DFT results

Formula, Symmetry, Case, Method, Remark, Result, experimental value
AlCo, P213, -1% uniaxial strain along [001], PBE, -, density of electronic states g(E) within roughly 0.2 eV on either side of the Fermi level 0.784 states/eV per atom; strain energy 0.882 meV per atom; uniaxial normal stress (compression negative) -2.530 GPa, -
Cs4Si3Te3, Fmm2, -, r²SCAN, -, density of electronic states g(E) within roughly 0.2 eV on either side of the Fermi level 0.300 states/eV per atom, -
ordered Zr0.75Ti0.25N, Pmmm, +0.8% biaxial strain in the (010) plane, LDA, -, density of electronic states g(E) within roughly 0.2 eV on either side of the Fermi level 0.377 states/eV per atom, -
NbVO4, Cmmm, at 16 GPa, PBE, -, density of electronic states g(E) within roughly 0.2 eV on either side of the Fermi level 0.525 states/eV per atom; spin polarization ratio near the Fermi energy 80.67 %; largest on-site spin moment 1.375 Bohr magnetons, -
Sb2TiGaO6, I4/m, at 12 GPa, PBEsol, -, density of electronic states g(E) within roughly 0.2 eV on either side of the Fermi level 0.273 states/eV per atom, -
AgPtCoRu, Pmmm, -, LDA (VWN), -, density of electronic states g(E) within roughly 0.2 eV on either side of the Fermi level 1.624 states/eV per atom; Fermi-surface average of vF 2.503 10⁵ m/s; spin polarization ratio near the Fermi energy -19.65 %; largest on-site spin moment 1.549 Bohr magnetons, -
Ni2PtCo2, R-3m, "+1.6% biaxial strain in the (0001) plane, other dimensions held", PBEsol, -, density of electronic states g(E) within roughly 0.2 eV on either side of the Fermi level 1.293 states/eV per atom; spin polarization ratio near the Fermi energy -74.58 %; largest on-site spin moment 1.800 Bohr magnetons; average in-plane stress (σxx + σyy)/2 (tensile > 0) 8.733 GPa, -
CdLi3, Fm-3m, -, PBEsol, -, density of electronic states g(E) within roughly 0.2 eV on either side of the Fermi level 0.455 states/eV per atom; Fermi-surface average of vF 7.703 10⁵ m/s; shear modulus (VRH average) 9.27 GPa; VRH-averaged elastic modulus E 24.72 GPa; C11 27.85 GPa; C12 23.25 GPa, -
A15 V3Ge, -, +2% uniaxial strain along [111], r²SCAN, -, density of electronic states g(E) within roughly 0.2 eV on either side of the Fermi level 1.363 states/eV per atom; strain energy 2.216 meV per atom; uniaxial normal stress (compression negative) 3.119 GPa, -
rock salt ZrN, Fm-3m, -0.75% uniaxial strain along [001], revPBE, -, density of electronic states g(E) within roughly 0.2 eV on either side of the Fermi level 0.340 states/eV per atom; Fermi-surface average of vF 9.980 10⁵ m/s; strain energy 1.048 meV per atom; uniaxial normal stress (compression negative) -3.684 GPa, -
B1-MoN, Fm-3m, -, r²SCAN, -, density of electronic states g(E) within roughly 0.2 eV on either side of the Fermi level 0.842 states/eV per atom, -
WMoCuAl5, P4/mmm, -1.6% biaxial strain in the (001) plane, PBEsol, doubtful, density of electronic states g(E) within roughly 0.2 eV on either side of the Fermi level 0.128 states/eV per atom, -
PtCoRuSi6, Imm2, -, LDA, -, density of electronic states g(E) within roughly 0.2 eV on either side of the Fermi level 0.370 states/eV per atom, -
ordered Hf1.5Zr0.5CN, Pm, +1% uniaxial strain along [001], PBEsol, -, density of electronic states g(E) within roughly 0.2 eV on either side of the Fermi level 0.251 states/eV per atom; strain energy 1.659 meV per atom; uniaxial normal stress (compression negative) 4.475 GPa, -
In, I4/mmm, at 8 GPa, PBEsol, -, "density of electronic states g(E) within roughly 0.2 eV on either side of the Fermi level 0.412 states/eV per atom; Fermi-surface average of vF 15.95 10⁵ m/s; Drude ħω_p (rms average over x, y and z) 11.31 eV; intraband plasma frequency ωp (E ∥ ab) 11.10 eV; Drude ħω_p (c-axis component) 11.73 eV; product of resistivity and electron mean free path, averaged over directions 6.546 10⁻¹⁶ Ω m²", In (I4/mmm) at ambient pressure: plasma energy = 10.9 eV (unrestricted Drude plus two-Lorentz fit)
SnPtAgLi, F-43m, -, PBEsol, -, density of electronic states g(E) within roughly 0.2 eV on either side of the Fermi level 0.312 states/eV per atom; Fermi-surface average of vF 10.38 10⁵ m/s; shear modulus (VRH average) 19.71 GPa; VRH-averaged elastic modulus E 55.95 GPa; C11 117.2 GPa; C12 114.6 GPa, -
ScTaH2, Pmmm, -0.75% biaxial strain in the (001) plane, PBE, -, density of electronic states g(E) within roughly 0.2 eV on either side of the Fermi level 0.357 states/eV per atom; Fermi-surface average of vF 3.587 10⁵ m/s, -
FeCoN2, P-4m2, "+2.4% biaxial strain in the (001) plane, other dimensions held", SCAN, -, density of electronic states g(E) within roughly 0.2 eV on either side of the Fermi level 0.656 states/eV per atom; Fermi-surface average of vF 3.119 10⁵ m/s, -
alpha-Ti, P63/mmc, -, PBEsol+SOC, -, density of electronic states g(E) within roughly 0.2 eV on either side of the Fermi level 1.060 states/eV per atom, -
Ti4CN3, C2/m, -, LDA, -, density of electronic states g(E) within roughly 0.2 eV on either side of the Fermi level 0.381 states/eV per atom, -
CuIr, R-3m, -, PBEsol, -, density of electronic states g(E) within roughly 0.2 eV on either side of the Fermi level 1.157 states/eV per atom; Fermi-surface average of vF 3.725 10⁵ m/s; energy per atom referenced to the P-1 structure -370.9 meV per atom, -
Ni5Au3, I4/mmm, -, r²SCAN, -, density of electronic states g(E) within roughly 0.2 eV on either side of the Fermi level 1.311 states/eV per atom; spin polarization ratio near the Fermi energy -75.28 %; largest on-site spin moment 0.760 Bohr magnetons, -
Te, Pm-3m, at 3 GPa, LDA+SOC, -, density of electronic states g(E) within roughly 0.2 eV on either side of the Fermi level 0.543 states/eV per atom, -
In2Ru3Mn3C2, P4mm, +3.6% shear strain between [001] and [110], LDA, -, density of electronic states g(E) within roughly 0.2 eV on either side of the Fermi level 0.785 states/eV per atom; spin polarization ratio near the Fermi energy -11.39 %; largest on-site spin moment 2.177 Bohr magnetons, -
NiRh, R-3m, on the lattice of CoNi, WC, -, density of electronic states g(E) within roughly 0.2 eV on either side of the Fermi level 1.587 states/eV per atom; Fermi-surface average of vF 3.435 10⁵ m/s; largest on-site spin moment 0.000 Bohr magnetons, -
AuLi2P, P63/mmc, +1.2% biaxial strain in the (0001) plane, PBEsol, -, density of electronic states g(E) within roughly 0.2 eV on either side of the Fermi level 0.076 states/eV per atom; strain energy 3.137 meV per atom; average in-plane stress (σxx + σyy)/2 (tensile > 0) 2.687 GPa, -
Zr2LiS4, C2/m, -, vdW-DF-cx, -, density of electronic states g(E) within roughly 0.2 eV on either side of the Fermi level 0.349 states/eV per atom, -
ordered Fe3Ge0.5Si0.5, P4/mmm, "+2% biaxial strain in the (001) plane, other dimensions held", PBEsol, -, density of electronic states g(E) within roughly 0.2 eV on either side of the Fermi level 0.779 states/eV per atom; spin polarization ratio near the Fermi energy -66.25 %; largest on-site spin moment 2.198 Bohr magnetons; strain energy 11.91 meV per atom; average in-plane stress (σxx + σyy)/2 (tensile > 0) 8.190 GPa, -
SnAuAg, I4/mmm, -1.5% uniaxial strain along [110], RPBE, -, density of electronic states g(E) within roughly 0.2 eV on either side of the Fermi level 0.342 states/eV per atom, -
RuFe, Cmmm, at 8 GPa, PBE, -, density of electronic states g(E) within roughly 0.2 eV on either side of the Fermi level 1.296 states/eV per atom; Fermi-surface average of vF 3.782 10⁵ m/s; spin polarization ratio near the Fermi energy -0.75 %; largest on-site spin moment 2.539 Bohr magnetons, -
WZrSnS6, P3m1, -, r2SCAN+rVV10, -, density of electronic states g(E) within roughly 0.2 eV on either side of the Fermi level 0.210 states/eV per atom, -
T′-CuLa2O4, -, at 2 GPa, PBE+rVV10L, doubtful, density of electronic states g(E) within roughly 0.2 eV on either side of the Fermi level 0.148 states/eV per atom, -